Computed values

Experimentally, Si (Ia-3) at ambient pressure has a volume of 18.26 Å³/atom (diffraction). At the EDIP (force field) level, BC8 silicon (at 3 GPa) shows a cell volume per atom of 18.3 Å^3/atom.

At the DFT (PBE) level, Pd3PtSiGe3 (space group Pm, #6) shows a ρ of 9.687 g/cm³, an average nearest-neighbor distance of 2.499 angstrom, an a-axis lattice constant of 5.790 angstrom, a b-axis length of 3.603 angstrom, a c of 6.247 angstrom and a β (conventional cell) of 90.03 degrees.

At the rev-vdW-DF2 level, PbGe2Si2 (space group R3m) (at 1 GPa) shows a cell volume per atom of 25.6 Å^3/atom.

According to HSE06@PBE, BiLaS3 (space group P3m1, #156) has a computed band gap of 2.28 eV.

According to revPBE, NiPt2IrSi4 (space group Pm, #6) (remark: doubtful: it includes the strain energy of another functional's geometry) has a formation energy per atom of -0.58 eV per atom.

According to PET-OMat-S (machine-learned potential), PbSi9 (space group R3m, #160) has a modulus of rigidity (Hill average) of 44.69 GPa, a VRH-averaged elastic modulus E of 111.4 GPa, an elastic stiffness coefficient c11 of 137.4 GPa, an elastic stiffness coefficient c12 of 39.90 GPa, an elastic stiffness coefficient c13 of 39.65 GPa and an elastic stiffness coefficient c33 of 147.2 GPa.

At the SevenNet-0 (machine-learned potential) level, MnFeCo3Ni3 (space group R-3m) (+0.8% biaxial strain in the (0001) plane) shows a cell volume per atom of 11.2 Å^3/atom.

At the DFT-LDA level, MoFeCo2P2 (space group P-62m) shows a computed band gap of 0.00 eV.

According to DFT-LDA, ordered PtIrSi0.5Ge1.5 (space group Pm, #6) has an electronic density of states near the Fermi level (within about 0.2 eV) of 0.152 states/eV per atom.

Experiment gives LiCoPO4 (Pnma) an optical gap of 4.6 eV (powder, main absorption edge in diffuse reflectance). At the DFT (PBEsol) level, LiCoPO4 (lithium cobalt phosphate) (space group I-4, #82) (remark: doubtful) shows a computed band gap of 0.83 eV.

At the DFT-LDA level, SnZrS3Se (space group P3m1, #156) (-0.75% biaxial strain in the (0001) plane) shows a computed minimum direct band gap of 1.175 eV.

According to r2SCAN meta-GGA, HgFe2S4 (space group Fd-3m) (remark: doubtful: it includes the strain energy of another functional's geometry) has a formation energy per atom of -0.26 eV per atom.

Experimentally, SrTiO3 (Pm-3m) has a refractive index of 2.49 (average index, visible). Experimentally, SrTiO3 (perovskite, Pm-3m) has an electronic permittivity of 5.2. At the DFT (PBE) level, SrTiO3 (space group Imma) shows a lowest q = 0 optical phonon frequency ν_opt (minus sign if imaginary) of -132.6 cm-1, an average electronic part of the relative permittivity of 6.349 and a direction-averaged n(0) of 2.520.

At the RPBE+D3 level, CsGeClI2 (space group Pmmm, #47) shows a hole effective mass (harmonic mean over directions) of 0.336 m0.

According to Stillinger-Weber (force field), ordered CdS0.125Se0.125Te0.75 (space group Pmm2, #25) (-1% biaxial strain in the (100) plane) has a cell volume per atom of 31.5 Å^3/atom.

At the DFT (PBE) level, InScSi2O7 (space group C2, #5) (+1% biaxial strain in the (010) plane) shows an effective mass of electrons of 0.53 m0.